ordered CsI0.5Br0.5 (space group P4/mmm, #123) | HSE06@PBE | calculated band-gap energy 4.96 eV
NbC (space group P-6m2, #187), with the lattice vectors of NbN | PBE+rVV10L | calculated band-gap energy 0.00 eV; vs observed: unstrained NbC (Fm-3m): band gap = 0 eV (a metal, no gap)
NaBr (space group Fm-3m), on the lattice of NaCl | DFT (PBE) | calculated band-gap energy 4.60 eV; vs observed: unstrained NaBr (NaCl structure, Fm-3m): band gap = 7.5 eV
Tl2SiF6 (space group Fm-3m, #225) | HSE06@PBE | calculated band-gap energy 6.04 eV
ScInN2 (space group R-3m) | DFT (PBEsol) | calculated band-gap energy 0.96 eV
GaAl2As3 (space group Imm2, #44) | HSE06@PBE | calculated band-gap energy 2.06 eV
rock-salt CaS (space group Fm-3m) | GW (G₀W₀@PBE) | calculated band-gap energy 4.11 eV; vs observed: band gap = 4.41 eV
GaBNP (space group P3m1), -1.5% biaxial strain in the (0001) plane | DFT (PBE) | calculated band-gap energy 0.55 eV
ordered Mg0.5Zn0.5S0.5Se0.5 (space group P3m1, #156), at 6 GPa | HSE06@PBE | calculated band-gap energy 3.01 eV
InGa3Sb4 (space group P-43m) | r2SCANh | calculated band-gap energy 0.68 eV; vs observed: Ga0.75In0.25Sb (alloy, F-43m): band gap = 0.5 eV (polycrystal, 300 K, electrical and optical)
LiRuAl2 (space group Fm-3m, #225) | DFT (LDA) | calculated band-gap energy 0.00 eV
α-Sn (space group Fd-3m, #227), -1.6% strain applied along the [110] axis | DFT (PBEsol) | calculated band-gap energy 0.00 eV; vs observed: unstrained Sn (α, Fd-3m): band gap = 0.0 eV (0 K)
face-centered cubic Pb | DFT (r2SCAN) | calculated band-gap energy 0.00 eV; vs observed: band gap = 0 eV (a metal, no gap)
rock-salt RbCl (space group Fm-3m, #225) | PBE0@PBE | calculated band-gap energy 7.11 eV; vs observed: band gap = 8.3 eV
bcc Li, at 2 GPa | DFT (PBEsol) | calculated band-gap energy 0.00 eV; vs observed: Li (bcc, Im-3m) at ambient pressure: band gap = 0 eV (a metal, no gap)
BaMg2Sb2 (space group C2/m, #12) | hybrid DFT (HSE06) | calculated band-gap energy 1.42 eV
Cu3Al (space group Pm-3n), on the lattice of Mo3Al | DFT (r2SCAN) | calculated band-gap energy 0.00 eV
Cs2NaInF6 (space group Fm-3m, #225) | DFT (r2SCAN) | calculated band-gap energy 6.52 eV
Sr2NH (space group R-3m, #166) | HSE06@PBE | calculated band-gap energy 2.93 eV
Sc3SnC (space group Pm-3m, #221) | DFT (r2SCAN) | calculated band-gap energy 0.00 eV
zinc-blende InP, (111) biaxial strain, ε = +2% | HSE06@PBE | calculated band-gap energy 1.00 eV; vs observed: unstrained InP (F-43m): band gap = 1.35 eV (300 K)
In2AlP2As (space group I-4m2) | HSE06@PBE | calculated band-gap energy 1.61 eV
Pd2AuInSn (space group P3m1, #156) | BLYP | calculated band-gap energy 0.00 eV
ordered Si0.5Sn0.5 (space group P-6m2, #187), (0001) biaxial strain, ε = +2.25% | hybrid DFT (HSE06) (remark: doubtful: the step to a band edge, which was taken from another method's bands, may not hold here) | calculated band-gap energy 0.34 eV
Ti2Ag (space group I4/mmm, #139), with the lattice vectors of Zr2Ag | DFT (PBEsol) | calculated band-gap energy 0.00 eV
zinc-blende ZnSe, (111) biaxial strain, ε = -2% | HSEsol | calculated band-gap energy 2.40 eV; vs observed: unstrained ZnSe (F-43m): band gap = 2.6 eV (0 K)
Sc2InN3 (space group P-3m1) | TPSS | calculated band-gap energy 1.07 eV
2H-SiC (space group P63mc, #186), ε_biax = -2.25% in the (10-10) plane, all other strains zero | HSE06@PBE | calculated band-gap energy 3.12 eV; vs observed: unstrained SiC (2H, P63mc): band gap = 3.2 eV
LaZn (space group Pm-3m, #221), with the lattice vectors of LaCd | DFT (PBEsol) | calculated band-gap energy 0.00 eV; vs observed: unstrained LaZn (B2, Pm-3m): band gap = 0 eV (a metal, no gap)
TaVMoP3 (space group P3m1, #156) | DFT (PBEsol) | calculated band-gap energy 0.00 eV
ordered Ge0.75Si0.25 (space group P-4m2, #115), under uniaxial strain of +4.5% in the [001] direction, other dimensions fixed | GFN1-xTB (tight binding) (remark: doubtful: the gap is so narrow that the bands may be crossed or inverted) | calculated band-gap energy 0.09 eV
CaCP2 (space group R-3m, #166) | HSE06@PBE | calculated band-gap energy 1.35 eV